Computed values

Lu2HfO5 [Pnma] was studied in HSE06, where its theoretical band gap equals 4.96 eV. Within r2SCANh, Cu15RhB16S32 [P-4] is found to have a theoretical band gap of 1.40 eV. MoAl2 [P6222] was studied in HSE06, where its theoretical band gap equals 0.00 eV. In the lab, MoAl2 (phase not stated) shows a band gap of 0 eV (metallic, no gap). Within HSE06, Ag3NbS4 [Pmn21] is found to have a theoretical band gap of 2.03 eV. ZnAl2GeN4 [P-42m] was studied in HSE06, where its theoretical band gap equals 3.86 eV. NaBiF6 [R-3] was studied in HSEsol, where its theoretical band gap equals 5.75 eV. Within HSE06, Sr3SiO [Pnma] (spin-unpolarized) is found to have a theoretical band gap of 1.43 eV. In experiments on Sr3SiO (Pnma), the optical gap is 0.84 eV (from a Tauc plot for a direct gap, at room temperature, by diffuse reflectance, on a pressed powder). Within r2SCAN+rVV10, ScS [P63/mmc] is found to have a theoretical band gap of 0.00 eV. In the lab, ScS (Fm-3m) shows a band gap of 0 eV (a metal, no gap). Sr6Cd2As2S5 [R-3m] was studied in r2SCAN+rVV10, where its theoretical band gap equals 1.29 eV. Within HSE06, CdZn2O3 [Cmc21] is found to have a theoretical band gap of 1.86 eV. Bi4MgS7 [Cm] was studied in HSE06 with spin-orbit coupling, where its theoretical band gap equals 0.93 eV. Within HSE06, Sr4Be4(PO4)4(OH)3F [P1] is found to have a theoretical band gap of 7.54 eV. Rb4Mg4RhBi3 [C2/m] was studied in r2SCAN, where its theoretical band gap equals 0.63 eV. Within r2SCAN+rVV10, K2Ti(OH)6 [R-3] is found to have a theoretical band gap of 4.01 eV. Within HSE06, In2SiF6 [Fm-3m] is found to have a theoretical band gap of 4.58 eV. Within HSE06, SrCa5W2O12 [R3] is found to have a theoretical band gap of 4.83 eV. Within r2SCAN, GdLu7Mo12O48 [P1] is found to have a theoretical band gap of 3.93 eV. PbSiC2 [P3m1] was studied in HSE06, where its theoretical band gap equals 1.49 eV. Within HSE06, CaNb2O6 [Pbcn] is found to have a theoretical band gap of 5.34 eV. SrGeN2 [P21/c] was studied in HSE06, where its theoretical band gap equals 3.94 eV. Ca2In(OH)S3 [R-3m] was studied in HSE06+D3, where its theoretical band gap equals 3.05 eV. Within r2SCAN, K2NiF4-type Sr2RuO4 is found to have a theoretical band gap of 0.00 eV. MgZnO2 [R-3m] was studied in DD-r2SCANH with spin-orbit coupling, where its theoretical band gap equals 5.97 eV. When MgZnO2 (alloy, P63mc) is measured, the band gap is 4.5 eV (film). Within r2SCAN, YSe2 [P4/nmm] is found to have a theoretical band gap of 0.00 eV. Within GW (G0W0@r2SCAN), RbMgAs [P4/nmm] (start: r²SCAN) is found to have a theoretical band gap of 2.68 eV. Within r2SCAN+rVV10, AlTe [C2/m] is found to have a theoretical band gap of 1.21 eV. Within r2SCAN+rVV10, SrSn3Se4 [R-3m] is found to have a theoretical band gap of 0.29 eV. Within r2SCANh, La2Ga4O9 [Pnma] is found to have a theoretical band gap of 4.42 eV. Within HSE06, Cs3NdO3 [C2/m] (remark: 4f levels left out) is found to have a theoretical band gap of 3.32 eV. Within r2SCAN, Mg2Sn5Te8 [P-3m1] is found to have a theoretical band gap of 0.00 eV. wadeite-type Rb2HfSi3O9 was studied in HSE06, where its theoretical band gap equals 6.65 eV. PdAlF6 [P-1] was studied in HSE06, where its theoretical band gap equals 2.92 eV.